Within HSE06, the (11-20) surface of TaTi2O6 (space group P-31m) (7.4 Å film) is found to have an IP of 4.59 eV.

A Re_Ta center in TaMoN (space group P4/nmm) (1 out of 8) was studied in r²SCAN+SOC, where its substitution energy E_sub equals 3.46 eV.

Within PBEsol, the (010) face of Tb₂Fe₂CSi₂ (space group C2/m) (5.8 Å slab) is found to have a magnetic moment of 1.87 Bohr magnetons per atom.

Within LDA, a Pb_V center in Ca₃VN₃ (space group Cmcm) (1 out of 4) (remark: doubtful: it includes the strain energy of another functional's geometry) is found to have a substitution energy E_sub of 4.37 eV.

A neutral Mgᵢ center in Ba₂Mg₃Al (space group R3̄m) (pure-element reservoirs, 24-atom supercell) was studied in MS1 (remark: doubtful: it includes the strain energy of another functional's geometry), where its E_f equals 0.57 eV.

Within PET-OMAD-S (machine-learned potential), a neutral V_Sb center (6-fold site) in a sheet of ScBiSb₂Se₆ (pure-element reservoirs, 20-atom supercell) is found to have an E_f of 2.47 eV.

Within HSE06, the (001) face of RuInO₄ (space group P2/c) (5.2 Å slab) (remark: not the ground state) is found to have a largest on-site spin moment of 0.546 Bohr magnetons.

Within r²SCAN+D3(BJ), ZrTe₂ (space group P6₃mc) is found to have an electronic density of states near the Fermi level (within about 0.4 eV) of 0.237 states/eV per atom.

Within PET-MAD-S 1.6 (machine-learned potential), a neutral Ti_Te center in TiSbTe (space group C2/m) (pure-element reservoirs, 30-atom supercell) is found to have an E_f of 2.71 eV.

The (100) surface of La3GaSi (space group P21/m) (13.7 Å film) was studied in PBEsol, where its mean NN distance equals 2.863 Å, its height difference between the highest and lowest nuclei in the film equals 12.79 Å and its shortest nearest-neighbor distance equals 2.503 Å.

A Cd_Al center (2-fold site) in RhAl₅ (space group I4/mcm) (1 out of 20) was studied in TASK, where its electronic density of states near the Fermi level (within about 0.4 eV) equals 0.275 states/eV per atom.

Within PET-OMAD-S (machine-learned potential), the (112̄0) face of BaCaAs₂ (space group P6̄m2) (14.2 Å slab) is found to have a surface energy γ of 0.70 J m⁻².

Sr₂Cu₂Zn (space group C2/m) was studied in PBEsol, where its electronic density of states near the Fermi level (within about 0.4 eV) equals 0.546 states/eV per atom.

TiV₂MoO₆ (space group R3) was studied in PBEsol, where its calculated energy of the lowest unoccupied state relative to the highest occupied state equals 0.000 eV.

Within OFR2, a neutral V_Sb center in Sn₄Sb₂TeSe (space group Fmm2) (pure-element reservoirs, 32-atom supercell) (remark: doubtful: it includes the strain energy of another functional's geometry) is found to have an E_f of 0.75 eV.

Y₂Sc₃GaN₆ (space group C2/m) was studied in PBEsol, where its B_0 equals 190 GPa.

Measurements on RhSn2 (I4/mcm) find a volume of 19.37 Å³/atom (diffraction). RhSn₂ (space group I4/mcm) was studied in r²SCAN, where its atomic volume equals 19.7 Å^3/atom.

Within MACE-MPA-0 (machine-learned potential), the (010) face of VPd₁₁ (space group Cmmm) (11.6 Å slab) is found to have a surface energy γ of 1.51 J m⁻².

A neutral Mg_Si center (site 2 of 3) in Mg₃GeSi₄N₈ (space group C2) (32 atoms per supercell) was studied in r²SCAN+D3(BJ), where its calculated maximum bandgap in the neighbourhood of the Fermi energy equals 1.034 eV and its calculated energy of the lowest unoccupied state relative to the highest occupied state equals 1.034 eV.

Sc₂Al₃InTe₈ (space group C2/m) was studied in PBEsol, where its electronic density of states near the Fermi level (within about 0.4 eV) equals 0.374 states/eV per atom and its mixing energy relative to ScIn₂Te₄ and ScAl₂Te₄ in the Imma structure equals 6.353 meV atom⁻¹.

Within PBEsol, the (001) face of CuGaOS (space group P2₁/c) (14.7 Å slab) is found to have a CBM depth below vacuum of 4.28 eV.

Within PET-OMat-S (machine-learned potential), Ni7Cu3 (space group C2/m) is found to have an atomic volume of 11.0 Å^3/atom.

Within PBEsol, a neutral Rh_Si center in IrRhCuSi (space group F4̄3m) (32 atoms per supercell) is found to have an electronic density of states near the Fermi level (within about 0.4 eV) of 0.625 states/eV per atom.

Within r²SCAN, a P_Te center in Sc₄As₃Te (space group Cmmm) (1 out of 4) is found to have a substitution energy E_sub of -0.69 eV.

Mg substituting for Mo in MoB (space group C2/c) (1 in 14) was studied in AM05, where its electronic density of states near the Fermi level (within about 0.4 eV) equals 0.416 states/eV per atom.

Within HSE06, a (101)-oriented film of Hf₂Ni₂Ga (roughly 12 angstroms thick, using the ordered phase's crystallographic axes) is found to have an electronic density of states near the Fermi level (within about 0.2 eV) of 0.486 states/eV per atom.

A Cu_Au center in ZrAu₂ (space group I4/mmm) (1 out of 18) was studied in r²SCAN, where its unit-cell parameter a equals 3.565 Å, its c lattice constant equals 8.778 Å, its average of the 10 shortest interatomic distances from the doping site equals 2.878 Å and its volumetric strain based on volume per atom equals -0.808 %.

Within r²SCAN, the (112̄0) face of MgCd₃STe₃ (space group R3m) (8.9 Å slab) is found to have a CBM depth below vacuum of 3.77 eV.

EuHg₃ (space group P6₃/mmc) was studied in PBEsol (remark: not the ground state), where its elastic modulus C33 equals 88.62 GPa, its elastic modulus C44 equals 16.35 GPa, its largest on-site spin moment equals 6.826 Bohr magnetons, its Poisson's ratio (Voigt–Reuss–Hill average) equals 0.386, its polycrystalline longitudinal sound velocity equals 2.300 km/s and its transverse wave speed c_T in a polycrystalline solid equals 0.992 km/s.

Within HSE06, Sr₄PoS₃ (space group Pm3̄m) is found to have a polycrystalline longitudinal sound velocity of 4.304 km/s, a transverse wave speed c_T in a polycrystalline solid of 2.552 km/s and a Debye temperature (elastic) of 268.1 K.

Within WC, a neutral Cu_Al center (next to 3 Ag and 9 Al) in Ag₃Cu₂Al₃ (space group P3m1) (32 atoms per supercell) is found to have an electronic density of states near the Fermi level (within about 0.4 eV) of 0.301 states/eV per atom.

Within rev-vdW-DF2, a neutral V_Sr center in SrHf₂N₃ (space group Immm) (30 atoms per supercell) is found to have an electronic density of states near the Fermi level (within about 0.4 eV) of 0.221 states/eV per atom.